Simulation summary

With r2SCAN, we obtain for tetragonal Ta$_{7}$Mo (I4/mmm) (+1% biaxial strain in the (001) plane) a cell parameter a of 4.694 Å, a cell length c of 12.98 Å, a crystallographic density D$_{x}$ of 15.82 g/cm3, a mean nearest-neighbor separation of 2.839 Å, a smallest first-neighbour distance of tantalum of 2.833 Å and a d$_{max}$ from Ta to its first coordination shell of 3.319 Å.

Calculations on SnSiGeO6 (P1) (+0.8% biaxial strain in the (010) plane) with r2SCAN yield a cell parameter a of 4.917 Å, a b-axis lattice constant of 5.165 Å, a cell length c of 5.802 Å, a crystallographic density D$_{x}$ of 4.021 g/cm3, a mean nearest-neighbor separation of 1.699 Å and a smallest first-neighbour distance of silicon of 1.615 Å.

Calculations on Hf4PtPd (P4/mmm) with r2SCAN yield a cell parameter a of 3.283 Å, a cell length c of 10.66 Å, a crystallographic density D$_{x}$ of 14.67 g/cm3, a mean nearest-neighbor separation of 2.866 Å, a smallest first-neighbour distance of hafnium of 2.857 Å and a d$_{max}$ from Hf to its first coordination shell of 3.666 Å.

Calculations on hexagonal Nb$_{4}$GaC$_{3}$ (P6$_{3}$/mmc) with r2SCAN yield a cell parameter a of 3.153 Å, a cell length c of 23.93 Å, a crystallographic density D$_{x}$ of 7.696 g/cm3 and a mean nearest-neighbor separation of 2.278 Å.

With r2SCAN, we obtain for tetragonal Ag$_{3}$In (I4/mmm) (-0.8% uniaxial strain along [001]) a cell parameter a of 4.225 Å, a cell length c of 8.223 Å, a crystallographic density D$_{x}$ of 9.918 g/cm3, a mean nearest-neighbor separation of 2.948 Å, a smallest first-neighbour distance of indium of 2.948 Å and a d$_{max}$ from In to its first coordination shell of 2.988 Å.

With PBEsol, we obtain for hexagonal CoCd (P6/mmm) (spins parallel) a cell parameter a of 5.059 Å, a cell length c of 4.534 Å, a crystallographic density D$_{x}$ of 8.493 g/cm3 and a mean nearest-neighbor separation of 2.585 Å.

Calculations on tetragonal NbW$_{4}$Mo$_{5}$ (P4/mmm) (-1% uniaxial strain along [001]) with r2SCAN yield a cell parameter a of 3.180 Å, a cell length c of 15.72 Å, a crystallographic density D$_{x}$ of 13.66 g/cm3, a mean nearest-neighbor separation of 2.736 Å, a smallest first-neighbour distance of tungsten of 2.728 Å and a d$_{max}$ from W to its first coordination shell of 2.746 Å.

With r2SCAN, we obtain for trigonal Sc$_{2}$C (P$\bar{3}$m1) a cell parameter a of 3.323 Å, a cell length c of 5.661 Å, a crystallographic density D$_{x}$ of 3.127 g/cm3, a mean nearest-neighbor separation of 2.279 Å, a smallest first-neighbour distance of scandium of 2.279 Å and a d$_{max}$ from Sc to its first coordination shell of 2.279 Å.

With r2SCAN, we obtain for RhIn3 (P42/mnm) (+1.5% biaxial strain in the (110) plane) a cell parameter a of 7.055 Å, a cell length c of 7.295 Å, a crystallographic density D$_{x}$ of 8.185 g/cm3, a mean nearest-neighbor separation of 2.672 Å, a smallest first-neighbour distance of indium of 2.639 Å and a d$_{max}$ from In to its first coordination shell of 2.805 Å. When unstrained RhIn3 (P42/mnm) is measured, a = 6.983, c = 7.111 Å (single crystal, single-crystal XRD).

Calculations on NpCu4Al8 (I4/mmm) with PBEsol yield a cell parameter a of 8.739 Å, a cell length c of 5.054 Å, a crystallographic density D$_{x}$ of 6.085 g/cm3, a mean nearest-neighbor separation of 2.609 Å, a smallest first-neighbour distance of neptunium of 3.019 Å and a d$_{max}$ from Np to its first coordination shell of 3.338 Å.

With PBEsol, we obtain for tetragonal Gd$_{2}$Cu$_{2}$In (P4/mbm) a cell parameter a of 7.438 Å, a cell length c of 3.761 Å, a crystallographic density D$_{x}$ of 8.881 g/cm3 and a mean nearest-neighbor separation of 2.748 Å. When it is measured, a = 7.523, c = 3.81 Å (polycrystal, powder X-ray diffraction).

Calculations on trigonal VPtS$_{3}$Se (P3m1) (no spin) with r2SCAN+D3(BJ) yield a cell parameter a of 3.420 Å, a cell length c of 11.26 Å, a crystallographic density D$_{x}$ of 6.134 g/cm3 and a mean nearest-neighbor separation of 2.391 Å.